Simulation summary

[PBE] HfWSi [P3m1]: average DOS within approximately ±0.2 eV of the Fermi level = 0.492 states/eV per atom, mean Fermi speed = 3.254 10⁵ m/s
[WC] CsCl-type AgCd, at 3 GPa (remark: without LO-TO splitting): top zone-centre optical mode = 148 cm^-1
[MACE-MPA-0 (machine-learned potential)] rock-salt columbium carbide, +3% equibiaxial strain in (001), other strain components zero: elastic strain energy = 46.99 meV per atom, half-trace of the in-plane stress tensor (compression negative) = 19.97 GPa
[MACE-MPA-0+D3(BJ) (machine-learned potential)] ScYAl2N4 [P4mm]: lowest zone-center optical phonon frequency (negative if imaginary) = -220.5 cm^-1
[PBEsol] ZrNi2Si2 [I4/mmm]: lattice parameter along the a axis = 3.733 Å, cell parameter along the c axis = 9.634 Å, ρ = 6.551 g/cm3, average nearest-neighbor distance = 2.374 Å; vs measured: a = 3.75, c = 9.68 Å (diffraction)
[rev-vdW-DF2] NaTaN2 [R-3m] (remark: doubtful): mh* (harmonic average over directions) = 0.374 m₀
[PBEsol] CaGaSiH [P3m1], (0001) biaxial strain, ε = -3%: Voigt–Reuss–Hill shear modulus = 48.99 GPa, E_Hill = 119.8 GPa, C11 = 195.2 GPa, C12 = 65.46 GPa, C13 = 31.36 GPa
[LDA] NbTa [Pm-3m]: average DOS within approximately ±0.2 eV of the Fermi level = 1.418 states/eV per atom, mean Fermi speed = 5.545 10⁵ m/s, Voigt–Reuss–Hill shear modulus = 50.05 GPa, E_Hill = 138.8 GPa, C11 = 289.1 GPa, C12 = 161.9 GPa
[PET-OMAD-S (machine-learned potential)] NaCl-type cadmium monosulfide: formation energy per atom = -0.55 eV/atom; vs measured: CdS (hexagonal, P63mc): formation enthalpy -161.9 kJ/mol
[LDA] Heusler HfPd2Al [Fm-3m]: average volume per atom = 15.6 Å3/atom
[rigid-ion Morse (force field)] alpha-dilithium oxide, at 6 GPa: average volume per atom = 7.9 Å3/atom; vs measured: Li2O (Fm-3m) at ambient pressure: volume 8.19 Å³/atom (diffraction)
[SCAN] ScAgSn [F-43m] (remark: doubtful: it includes the strain energy of another functional's geometry): formation energy per atom = -0.59 eV/atom
[LDA] vacancy-ordered double perovskite cesium chlorostannate, at 4.5 GPa: conduction-band effective mass = 0.34 m₀
[HSE06@PBE] alpha-Zr2N2S, (0001) biaxial strain, ε = -1.5%: calculated bandgap energy = 1.64 eV; vs measured: Zr2N2S (P63/mmc): optical gap 2.9 eV (film, nanostructure, 99 nm, ellipsometry)
[SevenNet-0 (machine-learned potential)] HfRuTi2N4 [P4mm] (remark: doubtful: it relaxed to a cell whose proportions differ from the given one's by over 8%; without LO-TO splitting): top zone-centre optical mode = 711 cm^-1
[PBEsol] RbO3Br [R3m], +1% equibiaxial strain in (0001), other strain components zero: elastic strain energy = 0.264 meV per atom, half-trace of the in-plane stress tensor (compression negative) = 0.540 GPa
[PBEsol] In2AlPSb2 [I-4m2], at the lattice parameters of In2GaPSb2: average nearest-neighbor distance = 2.622 Å, mean Al-site bond distance (CN = 4) = 2.656 Å
[AM05] ordered W0.625Mo0.375 [R32]: formation energy per atom = 0.09 eV/atom
[r2SCAN] Ag [Fm-3m]: electron-phonon interaction constant lambda = 0.138, electronic mean free path ℓ at 300 K = 49.66 nm; vs measured: electron–phonon coupling constant 0.11 (tunnelling)
[LDA] potassium bromoplatinite (K2PtBr4) [P4/mmm]: average volume per atom = 29.9 Å3/atom
[PBEsol] LaAuGe [P63mc], -1.5% biaxial strain in the (0001) plane: elastic strain energy = 5.476 meV per atom, half-trace of the in-plane stress tensor (compression negative) = -2.201 GPa
[PBE] half-Heusler HfNiSi: lowest zone-center optical phonon frequency (negative if imaginary) = 235.3 cm^-1
[HSE06] half-Heusler ScAuSn [F-43m]: calculated bandgap energy = 0.32 eV
[PBEsol on HSE06 bands + SOC] ordered AlAs0.5Sb0.5 [P-4m2], (001) biaxial strain, ε = -1%: directionally averaged electron mobility at 300 K = 1451 cm²/(V s), mean electron mobility in the plane of strain at 300 K = 1487 cm²/(V s), electron drift mobility at 300 K, perpendicular to the strain plane = 1380 cm²/(V s)